{"compound": "beta-AgI", "experiment": "shear modulus = 4.4 GPa (β), Young's modulus = 12 GPa (β), Poisson's ratio = 0.4 (β), C11 = 29.3 GPa (wurtzite, 298 K), C12 = 21.3 GPa (wurtzite, 298 K), C13 = 19.6 GPa (β, single crystal, 298 K, constant electric field)", "method": "optB86b-vdW", "shear modulus of a randomly oriented polycrystal [GPa]": 4.47, "Young's modulus of a randomly oriented polycrystal [GPa]": 12.8, "ν_iso": 0.430, "elastic modulus C11 [GPa]": 36.2, "elastic modulus C12 [GPa]": 27.9, "elastic modulus C13 [GPa]": 25.9}
{"compound": "alpha-CoI2", "space_group": "P-3m1", "experiment": "a = 3.96 Å", "method": "PBE0", "lattice parameter along the a axis [angstrom]": 4.061, "lattice parameter c [angstrom]": 7.424}
{"compound": "rock-salt AgF", "space_group": "Fm-3m", "experiment": "formation enthalpy = -204.6 kJ/mol (rock salt (B1), 298.15 K)", "method": "HSE", "ΔH_f [eV per atom]": -1.06}
{"compound": "pyrophanite (MnTiO3)", "space_group": "R-3", "method": "r2SCAN+U", "remark": "the highest polar mode's", "ν_TO(Γ) [cm^-1]": 676}
{"compound": "NaCl-type CsF", "experiment": "formation enthalpy = -131.8 kcal/mol (single crystal, 298 K)", "method": "PBE+D3", "ΔH_f [eV per atom]": -2.72}
{"compound": "B4U", "space_group": "P4/mbm", "experiment": "a = 7.08, c = 3.98 Å (D1e)", "method": "SCAN", "lattice parameter along the a axis [angstrom]": 7.002, "lattice parameter c [angstrom]": 3.951}
{"compound": "orthorhombic La4Ni3O10", "space_group": "Cmce", "method": "r2SCAN+D4", "m_spin(Ni) [μ_B]": 1.29}
{"compound": "ulexite (NaCaB5O6(OH)6·5H2O)", "method": "HSEsol", "shear modulus of a randomly oriented polycrystal [GPa]": 20.7, "Young's modulus of a randomly oriented polycrystal [GPa]": 53.3, "ν_iso": 0.285, "elastic modulus C11 [GPa]": 86.3, "elastic modulus C12 [GPa]": 19.4, "elastic modulus C13 [GPa]": 21.6}